Computed values

Compound, Symmetry, System, Functional, Remark, Theoretical optical bandgap [eV], measured
hexagonal Bi3(TeO6)(BO3), P6_3, structure relaxed at the r²SCAN level, "r2SCAN with independent particles and HSE06's gap, where absorption reaches 1 per μm", "by direct transitions alone, 0.14 eV above the indirect gap", 4.16, -
sylvite (KCl), -, geometry from r2SCAN plus rVV10 nonlocal correlation, "r2SCAN+rVV10 with independent particles and G0W0's gap, where absorption reaches 1 per μm", -, 8.60, band gap = 8.4 eV (direct)
Bi2WO6, Pca21, on the r2SCAN structure, "r2SCAN with independent particles and HSE06's gap, where absorption reaches 1 per μm", -, 3.99, -
bismuthinite (Bi2S3), Pnma, on the r2SCAN+rVV10 structure, "r2SCAN with spin-orbit coupling, by independent particles and with the shift to HSE06's gap, where absorption reaches 1 per μm", -, 1.56, band gap = 1.3 eV (orthorhombic)